| Compound | Symmetry | Case | expt. | Theory | Result |
|---|---|---|---|---|---|
| Ni3PdTi2HfP4 | Pm | - | - | DFT (r2SCAN) | lattice parameter along the a axis 6.152 Å; unit cell dimension b 3.623 Å; lattice constant c 6.987 Å; crystallographic density Dx 7.258 g cm⁻³; mean nearest-neighbour distance 2.339 Å; β (conventional cell) 90.14 deg |
| Ni4PtHf | F-43m | under +2.25% shear between [001] and [110] | - | DFT (r2SCAN) | mean nearest-neighbour distance 2.476 Å; shortest Hf nearest-neighbour distance 2.754 Å; longest Hf bond length in the first coordination shell 2.928 Å |
| Rh4Ti4Sb3As | P-43m | - | - | LAK | atomic volume 19 Å³ per atom |
| Ag3CuS2 | I41/a | -0.8% biaxial strain in the (001) plane | unstrained Ag3CuS2 (I41/amd): volume 18.41 Å³/atom (diffraction) | DFT (r2SCAN) | atomic volume 19 Å³ per atom |